{"formula": "Bi2Sb2TeSe5", "case": "nanosheet", "xc": "PBE+D3(BJ)", "remark": "doubtful", "electron affinity (EA) [eV]": 5.2}
{"formula": "TiTaRu2", "sg": "P4/mmm, No. 123", "case": "(110) slab, slab thickness = 4.3 Å", "xc": "PBEsol", "D(E) averaged from about 0.2 eV below to about 0.2 eV above E_F [states/eV per atom]": 0.795}
{"formula": "Pt4GeSi3", "sg": "Pmc21", "case": "neutral N interstitial, 32-atom cell", "xc": "PBEsol", "D(E) averaged from about 0.4 eV below to about 0.4 eV above E_F [states/eV per atom]": 0.239}
{"formula": "Hf2ZrS4Se2", "sg": "Cm, No. 8", "xc": "PET-OMat-S+D3(BJ) (machine-learned potential)", "Voigt–Reuss–Hill shear modulus [GPa]": 27.07, "Young's modulus E in the Hill approximation [GPa]": 65.75, "highest Gamma-point phonon wavenumber of the calculated cell [cm-1]": 321.1, "alloy formation enthalpy from the C2/m parent compounds Hf3S4Se2 and Zr3S4Se2 [meV per atom]": 1.646}
{"formula": "Li9Al4", "sg": "P-1, No. 2", "case": "Hg atom occupying an Al lattice site (Hg_Al) (site 1 of 2), 1 out of 8", "xc": "PBE", "D(E) averaged from about 0.4 eV below to about 0.4 eV above E_F [states/eV per atom]": 0.288}
{"formula": "TiNbRu4Al2", "sg": "R-3m", "case": "(11-20) surface, 10.7 Å film", "xc": "PBE", "remark": "doubtful", "D(E) averaged from about 0.2 eV below to about 0.2 eV above E_F [states/eV per atom]": 0.473}
{"formula": "LiPdGa2", "sg": "Fm-3m", "case": "Pb substituting for Ga, 1 in 16", "xc": "PBE", "cell length a [Å]": 6.252, "average distance from the dopant site to its 8 nearest neighbors [Å]": 2.820, "relative change in volume per atom [%]": 3.034}
{"formula": "Hf3Se5S", "case": "nanosheet", "xc": "r²SCAN", "electron affinity (EA) [eV]": 4.9}
{"formula": "BaZrO3", "sg": "I4/mcm", "case": "La substituting for Zr, 1 in 6", "xc": "r²SCAN", "substitution energy E_sub [eV]": 4.4}
{"formula": "Ga4PAs3", "sg": "Amm2, No. 38", "case": "neutral As vacancy (V_As) (site 1 of 2), referenced to the elemental phases, 48 atoms per supercell, biaxial ε_∥ = -1.5% in (001)", "xc": "PET-OMAD-S+D3(BJ) (machine-learned potential)", "formation enthalpy [eV]": 2.8}
{"formula": "K2Mg2SbAs", "sg": "C2/c, No. 15", "xc": "LAK", "calculated maximum bandgap in the neighbourhood of the Fermi energy [eV]": 1.949, "calculated energy of the lowest unoccupied state relative to the highest occupied state [eV]": 1.949}
{"formula": "HfTiGe2Si2", "sg": "F222, No. 22", "xc": "r2SCAN+SOC", "D(E) averaged from about 0.4 eV below to about 0.4 eV above E_F [states/eV per atom]": 0.326}
{"formula": "BN", "sg": "P-6m2, No. 187", "experiment": "optical gap = 6.04 eV (deep-UV cryogenic micro-photoluminescence of the exciton)", "xc": "LDA", "calculated VBM–CBM gap [eV]": 4.2}
{"formula": "Na3PS4", "sg": "I-43m, No. 217", "case": "(001) slab, slab thickness = 17.3 Å", "xc": "PBEsol", "mean nearest-neighbour (NN) spacing [Å]": 2.347, "z_max − z_min of the slab's atomic positions [Å]": 16.36, "minimum atomic pair distance r_min [Å]": 2.050}
{"formula": "tetragonal ZrO2", "experiment": "ZrO2 (baddeleyite, P21/c): formation enthalpy = -1100.6 kJ/mol", "xc": "LDA", "remark": "doubtful: it includes the strain energy of another functional's geometry", "ΔE_f [eV atom⁻¹]": -3.9}
{"formula": "La2Mn3Ir3Ge4", "sg": "P2/m, No. 10", "xc": "PBEsol", "D(E) averaged from about 0.4 eV below to about 0.4 eV above E_F [states/eV per atom]": 0.642, "near-E_F spin polarization [%]": -44.29, "maximum site-projected spin moment [Bohr magnetons]": 2.482}
{"formula": "Fe9Co7", "sg": "Pm-3m, No. 221", "case": "Mn atom occupying a Fe lattice site (Mn_Fe) (next to 8 Fe), Mn doping level: 11.1%", "xc": "PBEsol", "cell length a [Å]": 5.625, "average distance from the dopant site to its 8 nearest neighbors [Å]": 2.437, "relative change in volume per atom [%]": -0.049}
{"formula": "beta-LiAl", "experiment": "band gap = 0 eV (NaTl type, metallic, no gap)", "xc": "r²SCAN", "calculated VBM–CBM gap [eV]": 0.0}
{"formula": "TlInSe2", "sg": "I4/mcm", "xc": "r2SCAN+rVV10", "remark": "doubtful: it includes the strain energy of another functional's geometry", "ΔE_f [eV atom⁻¹]": -0.6}
{"formula": "MgGaAlO4", "sg": "Imma, No. 74", "case": "neutral Mg vacancy (V_Mg), relative to the pure elements, supercell of 28 atoms", "xc": "PBEsol", "remark": "doubtful", "formation enthalpy [eV]": 8.9}
{"formula": "RbCuBr3", "sg": "Pbcn, No. 60", "case": "(010) slab, slab thickness = 18.3 Å", "xc": "PBEsol", "remark": "not the ground state", "work function [eV]": 4.9}
{"formula": "Al3Sb2P", "sg": "I-4m2, No. 119", "case": "(100) slab, slab thickness = 4.2 Å", "xc": "PBE", "calculated minimum direct band gap [eV]": 1.163}
{"formula": "Na3LiS4", "sg": "P-6m2, No. 187", "case": "(11-20) slab, slab thickness = 4.3 Å", "xc": "LDA", "electron affinity (EA) [eV]": 2.3}
{"formula": "ZrTiO4", "sg": "I-4m2, No. 119", "case": "(100) slab, slab thickness = 5.8 Å", "xc": "PBEsol", "mean nearest-neighbour (NN) spacing [Å]": 1.892, "z_max − z_min of the slab's atomic positions [Å]": 4.843, "minimum atomic pair distance r_min [Å]": 1.744}